First-principles data

r²SCAN+D3 predicts that cubic PrH2 has an a of 5.534 Å. Experiment gives it a = 5.518 Å. BLYP gives cooperite (PtS) an a of 3.607 Å and a unit-cell parameter c of 6.209 Å. Experimentally, it has a = 3.477 Å (tetragonal). SCAN predicts that CaCl2-type CaBr2 (Pnnm, #58) has an a of 6.552 Å, a unit cell dimension b of 6.919 Å and a unit-cell parameter c of 4.318 Å. Measurements on it find a = 6.584, b = 6.871, c = 4.342 Å (diffraction, on the paper's own axes). vdW-DF-cx predicts that LuCo3 (R-3m, #166) has an a of 4.851 Å and a unit-cell parameter c of 23.777 Å. Measurements on it find a = 4.955, c = 24.101 Å (PuNi3 type, X-ray diffraction). PBE0 gives Sr2YbNbO6 (P21/c) an a of 5.774 Å, a unit cell dimension b of 5.833 Å, a unit-cell parameter c of 10.001 Å and an angle β between lattice vectors a and c of 125.06 °. Experimentally, Sr2YbNbO6 (P21/c) has a = 5.79, b = 5.817 Å (295 K, neutron powder diffraction, on the paper's own axes). vdW-DF2 predicts that α-MnAs (P63/mmc, #194) has an a of 3.855 Å and a unit-cell parameter c of 5.706 Å. As measured, MnAs (P63/mmc) has a = 3.71, c = 5.691 Å (NiAs type, 293 K). MS2 predicts that VCl3 (R-3, #148) has an a of 6.091 Å and a unit-cell parameter c of 18.498 Å. When it is measured, a = 6.02, c = 17.38 Å (DO5). revTPSS predicts that ilmenite FeTiO3 (R-3) has an a of 5.080 Å and a unit-cell parameter c of 13.830 Å. As measured, it has a = 5.093, c = 14.055 Å (ilmenite, 298 K, X-ray diffraction). r2SCAN predicts that NaNO2 (Imm2) has an a of 3.481 Å, a unit cell dimension b of 5.376 Å and a unit-cell parameter c of 5.501 Å. When NaNO2 (Imm2) is measured, a = 3.502, b = 5.379, c = 5.521 Å (30 K, diffraction, on the paper's own axes). MS2 gives KAl3(SO4)2(OH)6 (R-3m, #166) an a of 6.990 Å and a unit-cell parameter c of 17.381 Å. In experiments on it, a = 6.982, c = 17.32 Å (alunite). r²SCANh gives zinc-blende BeSe (F-43m) an a of 5.158 Å. As measured, BeSe (F-43m) has a = 5.139 Å (sphalerite, 298 K). optB88-vdW predicts that LiSn2As2 (R-3m, #166) has an a of 4.043 Å and a unit-cell parameter c of 25.561 Å. PBE0 gives HgCdSBr (Cmmm, #65) an a of 9.739 Å, a unit cell dimension b of 17.089 Å and a unit-cell parameter c of 5.465 Å. BLYP predicts that orthorhombic LiInS2 has an a of 7.099 Å, a unit cell dimension b of 8.269 Å and a unit-cell parameter c of 6.698 Å. Experimentally, LiInS2 (Pna21) has a = 6.887, b = 8.05, c = 6.474 Å (diffraction, on the paper's own axes). HSE06+D3 gives CsGdHgSe3 (Cmcm, #63) an a of 4.219 Å, a unit cell dimension b of 15.475 Å and a unit-cell parameter c of 10.985 Å. In experiments on it, a = 4.276, b = 15.877, c = 11.114 Å (153 K, diffraction, on the paper's own axes). PBE gives K3CdB5O10 (P21/c, #14) (remark: it relaxed far from the starting structure) an a of 7.782 Å, a unit cell dimension b of 19.613 Å, a unit-cell parameter c of 8.568 Å and an angle β between lattice vectors a and c of 119.41 °. RPBE gives C15 TaCo2 (Fd-3m, #227) an a of 6.771 Å. As measured, TaCo2 (Fd-3m) has a = 6.752 Å (C15). AM05 gives rock-salt PrAs an a of 6.005 Å. As measured, it has a = 6.01 Å (NaCl type, 298 K). vdW-DF-cx gives FeSb2O4 (P42/mbc) an a of 8.470 Å and a unit-cell parameter c of 5.795 Å. In the lab, it shows a = 8.596, c = 5.91 Å (300 K, X-ray powder diffraction). revPBE+D3 predicts that RbAuI3 (C2/m, #12) has an a of 13.640 Å, a unit cell dimension b of 7.977 Å, a unit-cell parameter c of 8.437 Å and an angle β between lattice vectors a and c of 120.59 °. In experiments on it, a = 13.447, b = 7.873, c = 8.767 Å (single crystal, 200 K, single-crystal X-ray diffraction, on the paper's own axes). MS2 gives AlB2-type TbB2 an a of 3.260 Å and a unit-cell parameter c of 3.892 Å. In experiments on it, a = 3.28, c = 3.86 Å (hexagonal). BLYP gives kagome FeGe an a of 5.045 Å and a unit-cell parameter c of 4.145 Å. Experiment gives FeGe (P6/mmm) a = 4.993, c = 4.053 Å (B35 (CoSn-type) kagome, single crystal, 270 K, synchrotron single-crystal XRD). RPBE predicts that KCN (Pmmn) has an a of 4.402 Å, a unit cell dimension b of 6.487 Å and a unit-cell parameter c of 5.449 Å. Experiment gives KCN (Pmmn) a = 4.192 Å (5 K, neutron powder diffraction, on the paper's own axes). OFR2 gives Ni2ZrAl (Fm-3m, #225) an a of 6.067 Å. In experiments on it, a = 6.12 Å. LDA predicts that Ca2MgSi2O7 (P-421m, #113) has an a of 7.720 Å and a unit-cell parameter c of 4.902 Å. Measurements on Ca2MgSi2O7 (P-421m) find a = 7.84, c = 5.015 Å (åkermanite). r²SCANh gives FeTe2O5Br (P21/c, #14) an a of 13.520 Å, a unit cell dimension b of 6.610 Å, a unit-cell parameter c of 14.408 Å and an angle β between lattice vectors a and c of 108.10 °. PBE predicts that 7M weberite Ca2Ta2O7 has an a of 12.826 Å, a unit cell dimension b of 7.449 Å, a unit-cell parameter c of 42.894 Å and an angle β between lattice vectors a and c of 95.68 °. r2SCAN gives ZnBr2 (I41/acd, #142) an a of 11.771 Å and a unit-cell parameter c of 21.562 Å. As measured, ZnBr2 (I41/acd) has a = 11.389, c = 21.773 Å (diffraction). r²SCANh gives Mo5Ge3 (P63/mcm) an a of 7.407 Å and a unit-cell parameter c of 5.088 Å. HSEsol gives beta-K2SO4-type Ba2SiO4 an a of 7.434 Å, a unit cell dimension b of 5.735 Å and a unit-cell parameter c of 10.156 Å. Measurements on it find a = 7.513, b = 5.772, c = 10.225 Å (diffraction, on the paper's own axes). HSEsol gives BaEr2ZnO5 (Pnma, #62) an a of 12.104 Å, a unit cell dimension b of 5.606 Å and a unit-cell parameter c of 6.939 Å. In experiments on it, a = 7.045, b = 12.298, c = 5.694 Å (orthorhombic green phase (BaY2CuO5 type), (Pbnm setting, x-ray powder Rietveld refinement, on the paper's own axes). HSEsol predicts that Tl2Hg3S4 (C2/c, #15) has an a of 11.554 Å, a unit cell dimension b of 6.667 Å, a unit-cell parameter c of 13.046 Å and an angle β between lattice vectors a and c of 113.97 °.